First-principles data

Crystal, Symmetry, Case, Method, Remark, Result, measured
HfZrGe2O8, Pmm2, at 4 GPa, HSE06@PBE, -, computed electronic band gap 2.56 eV, -
orthorhombic ZnMnHf, No. 40, -, DFT (PBE), -, calculated density 10.87 g/cm3; average nearest-neighbor distance ⟨dNN⟩ 2.526 Å; unit cell dimension a 8.183 Å; lattice parameter b 8.742 Å; cell parameter along the c axis 5.104 Å; average nearest-neighbor distance at the 16-coordinate Hf site 2.991 Å, -
orthorhombic Pb2SeTe, No. 74, -, DFT (PBEsol), -, E_form -0.43 eV per atom, -
orthorhombic As2O5, No. 65, -, DFT (PBEsol), -, average volume per atom 11.0 Å3/atom, As2O5 (P212121): volume = 12.07 Å³/atom (diffraction)
trigonal TaZrHfO6, No. 156, -, DFT (PBEsol), -, density of states N(E) averaged over approximately EF ± 0.2 eV 0.684 states/eV per atom, -
C36 NbCo2, P63/mmc, +1.6% uniaxial strain along [1-100], MACE-MPA-0 (machine-learned potential), -, average volume per atom 12.9 Å3/atom, unstrained NbCo2 (Fd-3m): volume = 12.95 Å³/atom (diffraction)
AgZn, P4/mmm, -, DFT-LDA, without LO-TO splitting, top zone-centre optical mode 170 cm-1, -
hexagonal WSSe, No. 187, -, r2SCAN+D3(BJ)-ATM, -, average volume per atom 19.5 Å3/atom, -
VS2, -, "sheet, +1.5% uniaxial strain along a shortest lattice vector", WC, -, magnetic moment per atom 0.28 μB/atom, -
rhombohedral In4AuCo, No. 166, -1.2% (10-10) biaxial strain, DFT (PBE), -, unit cell dimension a 4.564 Å; cell parameter along the c axis 22.24 Å; calculated density 8.990 g/cm3; average nearest-neighbor distance ⟨dNN⟩ 2.674 Å; shortest In nearest-neighbour distance 2.597 Å; longest In–X distance (X = first-shell neighbor) 3.220 Å, -
Mo2CrN3, P-6m2, -, PET-OMat-S (machine-learned potential), -, average volume per atom 9.6 Å3/atom, -
NiO, -, "nanosheet, in-plane strain: -1%, biaxial", MS2, -, work function Φ 4.73 eV, -
tetragonal LaAsO4, No. 141, -, DFT-LDA, -, unit cell dimension a 7.308 Å; cell parameter along the c axis 6.515 Å; calculated density 5.303 g/cm3; average nearest-neighbor distance ⟨dNN⟩ 1.820 Å, -
orthorhombic VAsP, No. 62, -, DFT (PBE), -, maximum local spin moment 0.000 Bohr magnetons, -
tetragonal Be2Li2CS, No. 99, -, r2SCAN+D4, -, computed lowest direct bandgap 2.572 eV, -
orthorhombic In2ScYN4, No. 47, "ε_[001] = +2%, uniaxial", PET-MAD-S 1.6 (machine-learned potential), -, average volume per atom 13.0 Å3/atom, -